DFT results

Compound	Space group	Case	experiment	Method	Remark	Result
trigonal CoH6K2Ni	P-3m1	-	-	r²SCAN	-	C13 3.39 GPa; C33 196.2 GPa; C44 7.95 GPa; maximum local spin moment 0.872 Bohr magnetons; VRH Poisson's ratio 0.268; v_L (polycrystal) 4.659 km s⁻¹
V2AuAl	I4/mmm	on the lattice of Ta2AuAl	-	r²SCAN	-	C13 54.68 GPa; C33 159.8 GPa; C44 69.46 GPa; VRH Poisson's ratio 0.276
trigonal NiPt2Si3Ti3	P3m1	-	-	r²SCAN	-	C13 108.7 GPa; C33 312.5 GPa; C44 77.21 GPa; VRH Poisson's ratio 0.296; v_L (polycrystal) 6.042 km s⁻¹; S-wave velocity of the polycrystalline material 3.250 km s⁻¹
CuGaSiTe4	I-4	-	-	GGA-PBEsol	-	C13 29.89 GPa; C33 53.26 GPa; C44 31.38 GPa; VRH Poisson's ratio 0.252; v_L (polycrystal) 3.374 km s⁻¹; S-wave velocity of the polycrystalline material 1.942 km s⁻¹
NiAs-type PtSb	P63/mmc	-	-	HSE	-	C13 117.2 GPa; C33 217.7 GPa; C44 22.82 GPa; VRH Poisson's ratio 0.401; v_L (polycrystal) 3.769 km s⁻¹; S-wave velocity of the polycrystalline material 1.531 km s⁻¹
rhombohedral O6SiSnZn2	R3	-	-	r²SCAN	-	C13 141.3 GPa; C33 329.2 GPa; C44 103.6 GPa; VRH Poisson's ratio 0.293; v_L (polycrystal) 7.726 km s⁻¹; S-wave velocity of the polycrystalline material 4.179 km s⁻¹
tetragonal FePtTi2	P4/mmm	-	-	GGA-PBEsol	-	C13 161.2 GPa; C33 310.9 GPa; C44 31.61 GPa; VRH Poisson's ratio 0.381; v_L (polycrystal) 5.195 km s⁻¹; S-wave velocity of the polycrystalline material 2.277 km s⁻¹
CsKGe2As2	P3m1	-	-	r²SCAN	-	C13 18.88 GPa; C33 59.79 GPa; C44 21.98 GPa; VRH Poisson's ratio 0.238; v_L (polycrystal) 3.781 km s⁻¹; S-wave velocity of the polycrystalline material 2.216 km s⁻¹
tetragonal Fe8Si	I4/mmm	spins ferromagnetic	-	GGA-PBEsol	-	C13 109.8 GPa; C33 360.0 GPa; C44 187.6 GPa; maximum local spin moment 0.903 Bohr magnetons; VRH Poisson's ratio 0.191; v_L (polycrystal) 6.729 km s⁻¹
tetragonal Co2Fe4MnPt	I4/mmm	-	-	r²SCAN	-	C13 135.0 GPa; C33 225.8 GPa; C44 112.3 GPa; maximum local spin moment 3.269 Bohr magnetons; m_L (most magnetic element) 0.056 Bohr magnetons; VRH Poisson's ratio 0.289
tetragonal AlCuRu2	P4/mmm	-	-	r²SCAN	-	C13 190.9 GPa; C33 313.8 GPa; C44 169.3 GPa; VRH Poisson's ratio 0.292; v_L (polycrystal) 6.369 km s⁻¹; S-wave velocity of the polycrystalline material 3.453 km s⁻¹
tetragonal Al3CoCu3Pt	P4mm	-	-	GGA-PBEsol	-	C13 154.2 GPa; C33 208.9 GPa; C44 119.0 GPa; maximum local spin moment 0.580 Bohr magnetons; VRH Poisson's ratio 0.359
trigonal H6LiMnTl2	P-3m1	-	-	LDA	-	C13 14.95 GPa; C33 71.88 GPa; C44 8.57 GPa; maximum local spin moment 1.576 Bohr magnetons; magnetocrystalline anisotropy energy (positive for an easy axis) -0.007 meV atom⁻¹; magnetocrystalline anisotropy energy density (positive for an easy axis) -0.110 MJ/m³
tetragonal Al2MnV	P4/mmm	-	-	GGA-PBEsol	-	C13 127.3 GPa; C33 134.8 GPa; C44 134.7 GPa; maximum local spin moment 2.256 Bohr magnetons; magnetocrystalline anisotropy energy (positive for an easy axis) 0.066 meV atom⁻¹; magnetocrystalline anisotropy energy density (positive for an easy axis) 0.791 MJ/m³
MgZnC2N4	R-3m	-	-	GGA-PBEsol	-	C13 73.66 GPa; C33 397.2 GPa; C44 5.75 GPa; VRH Poisson's ratio 0.385
trigonal CTi2	P-3m1	-	-	GGA-PBEsol	-	C13 48.79 GPa; C33 261.5 GPa; C44 25.88 GPa; VRH Poisson's ratio 0.300
hexagonal PdS	P63/mmc	-	-	LDA	-	C13 137.1 GPa; C33 243.6 GPa; C44 9.86 GPa; VRH Poisson's ratio 0.472
trigonal Fe2Mn3Ni	P3m1	-	-	r²SCAN	-	C13 32.14 GPa; C33 267.2 GPa; C44 38.06 GPa; maximum local spin moment 3.742 Bohr magnetons; VRH Poisson's ratio 0.331; v_L (polycrystal) 4.691 km s⁻¹
rhombohedral AgBaGaPd	R3m	-	-	r²SCAN	-	C13 30.92 GPa; C33 72.15 GPa; C44 12.78 GPa; VRH Poisson's ratio 0.341; v_L (polycrystal) 3.345 km s⁻¹; S-wave velocity of the polycrystalline material 1.644 km s⁻¹
tetragonal AlFe2GaIr4	P4/mmm	-	-	LDA	-	C13 233.9 GPa; C33 347.5 GPa; C44 143.3 GPa; maximum local spin moment 3.019 Bohr magnetons; m_L (most magnetic element) 0.076 Bohr magnetons; VRH Poisson's ratio 0.338
CdAlAsTe	R3m	-	-	LDA	-	C13 39.52 GPa; C33 115.4 GPa; C44 21.39 GPa; VRH Poisson's ratio 0.319; v_L (polycrystal) 4.222 km s⁻¹; S-wave velocity of the polycrystalline material 2.179 km s⁻¹
MgBeZn2O4	I-42m	-	-	GGA-PBEsol	-	C13 134.1 GPa; C33 181.5 GPa; C44 91.48 GPa; VRH Poisson's ratio 0.332; v_L (polycrystal) 7.106 km s⁻¹; S-wave velocity of the polycrystalline material 3.560 km s⁻¹
hexagonal Au2W	P6/mmm	-	-	GGA-PBEsol	-	C13 118.4 GPa; C33 547.1 GPa; C44 35.48 GPa; VRH Poisson's ratio 0.371; v_L (polycrystal) 4.106 km s⁻¹; S-wave velocity of the polycrystalline material 1.859 km s⁻¹
trigonal Cl3CsNa2	P-3m1	-	-	HSE	-	C13 13.97 GPa; C33 37.04 GPa; C44 13.88 GPa; VRH Poisson's ratio 0.273; v_L (polycrystal) 3.453 km s⁻¹; S-wave velocity of the polycrystalline material 1.930 km s⁻¹
tetragonal Al5Mn3	P4/mmm	-	-	GGA-PBEsol	-	C13 113.4 GPa; C33 210.0 GPa; C44 137.4 GPa; maximum local spin moment 1.393 Bohr magnetons; VRH Poisson's ratio 0.357
NbCu2	I4/mmm	-	-	GGA-PBEsol	-	C13 149.8 GPa; C33 219.3 GPa; C44 111.8 GPa; VRH Poisson's ratio 0.343; v_L (polycrystal) 5.317 km s⁻¹; S-wave velocity of the polycrystalline material 2.601 km s⁻¹
MnNiSb2	P-3m1	-	-	HSE	not the ground state	C13 51.36 GPa; C33 99.32 GPa; C44 43.68 GPa; maximum local spin moment 4.419 Bohr magnetons; VRH Poisson's ratio 0.298; v_L (polycrystal) 4.133 km s⁻¹
LiHg2TlS4	I-42m	-	-	GGA-PBEsol	-	C13 40.28 GPa; C33 57.90 GPa; C44 22.12 GPa; VRH Poisson's ratio 0.358; v_L (polycrystal) 3.187 km s⁻¹; S-wave velocity of the polycrystalline material 1.498 km s⁻¹
tetragonal AlMg2Ti	P4/mmm	-	-	SG4	-	C13 41.99 GPa; C33 132.8 GPa; C44 67.15 GPa; VRH Poisson's ratio 0.234
trigonal AsCCr4Zn2	P-3m1	-	-	GGA-PBEsol	-	C13 126.2 GPa; C33 318.1 GPa; C44 96.03 GPa; maximum local spin moment 0.306 Bohr magnetons; VRH Poisson's ratio 0.273; v_L (polycrystal) 6.341 km s⁻¹
tetragonal CuHfRh2	P4/mmm	-	-	GGA-PBEsol	-	C13 184.2 GPa; C33 301.7 GPa; C44 121.2 GPa; VRH Poisson's ratio 0.308; v_L (polycrystal) 5.154 km s⁻¹; S-wave velocity of the polycrystalline material 2.713 km s⁻¹
hexagonal GeMn	P6/mmm	-	GeMn (B20 cubic, P213): ordered moment 1.83 μB (for Mn, 10 K, neutron powder diffraction)	GGA-PBEsol	-	C13 72.05 GPa; C33 294.0 GPa; C44 87.78 GPa; maximum local spin moment 1.908 Bohr magnetons; VRH Poisson's ratio 0.233; v_L (polycrystal) 5.985 km s⁻¹